First-principles data

Compound  Space group  Case  Method  Remark  Cell volume per atom [Å³ per atom]  lab value
ordered Hf0.5Ti2.5Ga2  P4/m, No. 83  -  mBEEF  -  17  -
In2Ag2Cu4Au  C2/m, No. 12  -  PBEsol  -  15  -
ZnHg2O3  Cmc2_1, No. 36  -  r2SCAN  -  16  -
HgTe  P6_3/mmc, No. 194  external pressure of 4 GPa  PBEsol  -  31  HgTe (F-43m) at ambient pressure: volume 33.50 Å³/atom (diffraction)
PbGe2Se2Te  P3m1, No. 156  -  LDA  -  25  -
B2NP  Pmn2_1, No. 31  -  PBEsol  -  9  -
ordered Ga0.2Al0.8N  I4/m, No. 87  -3% uniaxial strain parallel to [100]  PET-MAD-S 1.6 (machine-learned potential)  -  8  -
Ni2Mn  Cmcm, No. 63  -  PBEsol  not the ground state  10  -
Ga5In2PSb6  R3m, No. 160  -  optPBE-vdW  -  31  -
CdCu2SiSe2Te2  C2, No. 5  -1% uniaxial strain parallel to [001]  PET-OMAD-S (machine-learned potential)  -  24  -
SnTiZrS6  R3, No. 146  (0001) in-plane biaxial strain of +2%  rev-vdW-DF2  -  22  -
ordered Cd0.5Zn0.5Te  Pna2_1, No. 33  -3.6% uniaxial strain parallel to [001]  PBEsol  -  30  -
Ir3Ag2Co2  Cm, No. 8  -  HSE06  doubtful: it relaxed to a cell whose proportions differ from the given one's by over 8%  15  -
Al2NbZr3C2  P3m1, No. 156  (0001) in-plane biaxial strain of +2%  WC  -  17  -
SnGe2SeTe2  Cm, No. 8  +1.5% uniaxial strain parallel to [010]  LDA  -  26  -
Ag2Au3In  C2  -  mBEEF  -  18  -
La2AsN  P4/mmm  +1.2% uniaxial strain along [110]  PBEsol  -  24  -
HgCa2O3  Immm, No. 71  -  r2SCAN  -  14  -
IrFeCaGe2  I-4m2, No. 119  (100) in-plane biaxial strain of +0.75%  MACE-MPA-0 (machine-learned potential)  -  18  -
IrYSi3  I4mm, No. 107  -  PBEsol  -  17  -
cassiterite (SnO2)  -  -  HSE06  -  12  volume 11.91 Å³/atom (diffraction)
AlPtSr  P2_13, No. 198  -  PBEsol  -  25  -
MnAgNaTe2  Cm, No. 8  external pressure of 0.5 GPa  PBEsol  -  26  -
B-Ta2O5  C2/c, No. 15  (100) in-plane biaxial strain of +2%  CHGNet 0.3.0 (machine-learned potential)  -  13  unstrained Ta2O5 (Pmmm): volume 12.73 Å³/atom (diffraction)